ZnLaSbO (P4/nmm, #129) by GGA-PBE => c44 9.70 GPa, VRH Poisson's ratio 0.341, longitudinal wave speed c_L in a polycrystal 3.656 km/s, polycrystalline transverse sound velocity 1.796 km/s, Debye temperature Θ_D from the average sound velocity 215.1 K
SrBaPI (R3m, #160) by PET-OMAD-S (machine-learned potential) => c44 16.56 GPa, VRH Poisson's ratio 0.257, longitudinal wave speed c_L in a polycrystal 3.295 km/s, polycrystalline transverse sound velocity 1.885 km/s, Debye temperature Θ_D from the average sound velocity 188.8 K
Al5Ga2ScN8 (P-42m, #111) by PET-MAD-S 1.6 (machine-learned potential) => c44 149.4 GPa
B2Al4AsPSb4 (P3m1, #156) by GGA-PBE (remark: doubtful) => c44 33.46 GPa, VRH Poisson's ratio 0.292, theoretical Vickers hardness (H_v, empirical model) 4.779 GPa, longitudinal wave speed c_L in a polycrystal 5.042 km/s, polycrystalline transverse sound velocity 2.732 km/s, Debye temperature Θ_D from the average sound velocity 316.5 K
NbAs (niobium arsenide) (I41md, #109), at the lattice parameters of NbP by GGA-PBE => c44 94.34 GPa, VRH Poisson's ratio 0.316, longitudinal wave speed c_L in a polycrystal 6.727 km/s, polycrystalline transverse sound velocity 3.490 km/s, Debye temperature Θ_D from the average sound velocity 461.6 K [expt.: unstrained NbAs (Weyl semimetal phase, I41md): Debye temperature 450 K (single crystal, calorimetric, thermal relaxation calorimetry)]
Sn3N4 (tin nitride) (P31c, #159) by PET-MAD-S 1.6+D3(BJ) (machine-learned potential) => c44 43.40 GPa, VRH Poisson's ratio 0.328, theoretical Vickers hardness (H_v, empirical model) 6.945 GPa, longitudinal wave speed c_L in a polycrystal 5.567 km/s, polycrystalline transverse sound velocity 2.815 km/s, Debye temperature Θ_D from the average sound velocity 366.5 K [expt.: Sn3N4 (γ, spinel, Fd-3m): Vickers hardness 11 GPa]
Re2MoO9 (P4/mmm) by PET-OMat-S (machine-learned potential) => c44 73.83 GPa
Ca4PSbO (I4mm, #107) by MACE-MPA-0 (machine-learned potential) => c44 32.46 GPa
FeMnSi (P63/mmc, #194) by MACE-MPA-0 (machine-learned potential) => c44 37.36 GPa
MoSiC2 (P3m1, #156) by PET-OMat-S (machine-learned potential) => c44 49.16 GPa
Cd2PbI6 (R3m, #160) by MACE-MPA-0+D3(BJ) (machine-learned potential) => c44 6.32 GPa, VRH Poisson's ratio 0.270
Cd3ZnSe3Te (P3m1) by PET-OMAD-S (machine-learned potential) => c44 13.43 GPa, VRH Poisson's ratio 0.358, longitudinal wave speed c_L in a polycrystal 3.554 km/s, polycrystalline transverse sound velocity 1.671 km/s, Debye temperature Θ_D from the average sound velocity 184.2 K
Pb3GeS4 (P4/mmm, #123) by SevenNet-0 (machine-learned potential) => c44 15.19 GPa, VRH Poisson's ratio 0.265, longitudinal wave speed c_L in a polycrystal 3.520 km/s, polycrystalline transverse sound velocity 1.989 km/s, Debye temperature Θ_D from the average sound velocity 223.3 K
In3Ga2NSb4 (R3m) by PET-OMAD-S (machine-learned potential) => c44 16.22 GPa
LiAlTe2 (lithium aluminum telluride) (R-3m, #166) by LDA => c44 25.52 GPa, VRH Poisson's ratio 0.210, longitudinal wave speed c_L in a polycrystal 4.024 km/s, polycrystalline transverse sound velocity 2.438 km/s, Debye temperature Θ_D from the average sound velocity 282.3 K
RuFe2Co (P4/mmm) by SevenNet-0 (machine-learned potential) (remark: doubtful: it relaxed to a cell whose proportions differ from the given one's by over 8%) => c44 67.72 GPa, VRH Poisson's ratio 0.394
Ni3Pd2Fe (P4mm, #99) by MACE-MPA-0 (machine-learned potential) => c44 116.1 GPa, VRH Poisson's ratio 0.318, longitudinal wave speed c_L in a polycrystal 5.388 km/s, polycrystalline transverse sound velocity 2.785 km/s, Debye temperature Θ_D from the average sound velocity 397.5 K
ordered W0.75Mo0.25N (P3m1, #156) by PET-OMat-S (machine-learned potential) => c44 52.67 GPa
In2AgLiS4 (I-4, #82), at the lattice parameters of LiAgIn2Se4 by PET-OMAD-S (machine-learned potential) => c44 24.15 GPa
NbWSi4 (P4/mmm, #123) by MACE-MPA-0 (machine-learned potential) => c44 156.4 GPa, VRH Poisson's ratio 0.236, longitudinal wave speed c_L in a polycrystal 7.715 km/s, polycrystalline transverse sound velocity 4.534 km/s, Debye temperature Θ_D from the average sound velocity 620.1 K
GeSSe (P3m1, #156) by LDA => c44 11.63 GPa
Hg7CdS6Te2 (P3m1, #156) by Stillinger-Weber (force field) => c44 19.57 GPa
OsO3 (osmium trioxide) (Pm-3m, #221) by optB88-vdW => c44 66.24 GPa, VRH Poisson's ratio 0.282, longitudinal wave speed c_L in a polycrystal 7.260 km/s, polycrystalline transverse sound velocity 4.003 km/s, Debye temperature Θ_D from the average sound velocity 562.1 K
ordered GeS1.5Se0.5 (P3m1, #156) by PBE+D3(BJ) => c44 10.99 GPa